Simulation summary

Cd2Al2Te5 in P-3m1 by MACE-MPA-0+D3(BJ) (machine-learned potential) (remark: without LO-TO splitting) => top zone-centre optical mode 343 cm-1
MgIn2ZrN4 in Pmm2 by GGA-PBEsol (remark: without LO-TO splitting) => top zone-centre optical mode 644 cm-1
Sn6GeSi3 in R3m by PET-OMAD-S (machine-learned potential) (remark: without LO-TO splitting) => top zone-centre optical mode 367 cm-1
RuPt3Ni4Ge4 in P3m1 by PET-OMat-S (machine-learned potential) (remark: doubtful: it relaxed to a cell whose proportions differ from the given one's by over 8%; without LO-TO splitting) => top zone-centre optical mode 290 cm-1
TaMnPd6 in P4/mmm by PET-OMat-S (machine-learned potential) (remark: without LO-TO splitting) => top zone-centre optical mode 206 cm-1
Li3PO4 (lithium phosphate) in Pnma by r²SCAN (remark: without LO-TO splitting) => top zone-centre optical mode 1150 cm-1; vs experiment: highest zone-centre phonon 1153 cm⁻¹ (powder, infrared absorption)
CoCu in C2 by EAM (force field) (remark: without LO-TO splitting) => top zone-centre optical mode 303 cm-1
Sc2BiS in R-3m by SevenNet-l3i5 (machine-learned potential) (remark: without LO-TO splitting) => top zone-centre optical mode 383 cm-1
PbCd2SnS4 in Pmmm by SevenNet-l3i5 (machine-learned potential) (remark: without LO-TO splitting) => top zone-centre optical mode 257 cm-1
Ga3PAs2 in I-4m2 by PBEsol+D3 (remark: without LO-TO splitting) => top zone-centre optical mode 356 cm-1
Nb2ZrTaW4Si4 in Amm2 by PET-MAD-S 1.6 (machine-learned potential) (remark: without LO-TO splitting) => top zone-centre optical mode 439 cm-1
NbCo2Fe in P4/mmm by rVV10 (remark: not the ground state; without LO-TO splitting) => top zone-centre optical mode 267 cm-1
MgIrRuMnC in Pmmm by MACE-MPA-0 (machine-learned potential) (remark: not the ground state; without LO-TO splitting) => top zone-centre optical mode 524 cm-1
Rb2PbS2 in Ibam by PET-OMAD-S (machine-learned potential) (remark: without LO-TO splitting) => top zone-centre optical mode 243 cm-1
Sn2SeTe in P4/mmm by r²SCAN (remark: without LO-TO splitting) => top zone-centre optical mode 71 cm-1
MgHg3Se3Te in Pmm2 by MACE-MPA-0 (machine-learned potential) (remark: without LO-TO splitting) => top zone-centre optical mode 187 cm-1
GaAl4P4Sb in R3m by PET-OMAD-S (machine-learned potential) (remark: without LO-TO splitting) => top zone-centre optical mode 447 cm-1
Mg3Pd2Zn in Cmmm by PET-OMAD-S (machine-learned potential) (remark: without LO-TO splitting) => top zone-centre optical mode 279 cm-1
TiMoPt4Ag2 in P-4m2 by SevenNet-0 (machine-learned potential) (remark: without LO-TO splitting) => top zone-centre optical mode 178 cm-1
SrZnGe2O6 in R-3 by MACE-MPA-0 (machine-learned potential) (remark: without LO-TO splitting) => top zone-centre optical mode 610 cm-1
Hf4FeCuP2 in Pm by PET-OMat-S (machine-learned potential) (remark: without LO-TO splitting) => top zone-centre optical mode 345 cm-1
Ni2PdCuIn2 in P3m1 by MACE-MPA-0 (machine-learned potential) (remark: without LO-TO splitting) => top zone-centre optical mode 197 cm-1
V3CoNi2Si3 in P3m1 by SevenNet-0 (machine-learned potential) (remark: without LO-TO splitting) => top zone-centre optical mode 390 cm-1
Cr6Al2O in P-3m1 by MACE-MPA-0 (machine-learned potential) (remark: doubtful: it relaxed to a cell whose proportions differ from the given one's by over 8%; without LO-TO splitting) => top zone-centre optical mode 297 cm-1